Benchmark for FeAsSe (P21/c)

Density
- calculated, DFT-r2SCAN: 7.4 g/cm³
- calculated, DFT-HSE06: 7.552 g/cm³
- calculated, r2SCANh: 7.49 g/cm³
- calculated, DFT-PBEsol: 7.61 g/cm³
- calculated, r2SCAN+rVV10: 7.48 g/cm³
- experiment: 7.24 g/cm³ (arsenopyrite type, 298 K, X-ray density)

Band gap
- calculated, DFT-PBEsol: 0.54 eV
- calculated, TASK: 0.70 eV
- calculated, DD-RSH-CAM: 0.69 eV
- calculated, EV93: 0.46 eV
- calculated, DFT (LDA): 0.41 eV
- calculated, SOGGA11-X: 2.52 eV
- calculated, WC: 0.45 eV
- calculated, PBEsol+U: 0.66 eV
- calculated, HLE16: 0.33 eV
- calculated, mBJ: 0.71 eV
- calculated, DFT-r2SCAN: 0.56 eV
- calculated, DFT-HSE06: 1.16 eV
- calculated, PBEsol+DMFT: 0.49 eV
- calculated, GW (G0W0@r2SCAN): 0.71 eV
- experiment: 0.6 eV (Arrhenius slope of resistivity)